DFT results

We ran rev-vdW-DF2 on NbReS8W2 [Pmm2, No. 25] and found that its unit-cell parameter a is 3.181 Å, its b is 12.39 Å, its c is 5.511 Å, its density ρ is 6.909 g cm⁻³, its avg. NN distance rNN is 2.413 Å and its minimum first-shell distance around Re is 2.398 Å.
When C6Si5Sn [P3m1, No. 156] is calculated with HSE06@PBE, the computed energy gap is 1.79 eV.
We ran GGA-PBE on Pb3Sn2S2Se3 [R3m] (remark: without LO-TO splitting) and found that its highest phonon wavenumber at q = 0 (without LO–TO splitting) is 215 cm^-1.
When alpha-MgCl2 [R-3m] (-1.2% biaxial strain in the (0001) plane) is calculated with GW (G0W0@PBE), the computed minimum vertical band gap is 8.314 eV. Experimentally, unstrained MgCl2 (R-3m) has a band gap of 7.5 eV (estimated from Cl K X-ray emission and absorption spectra).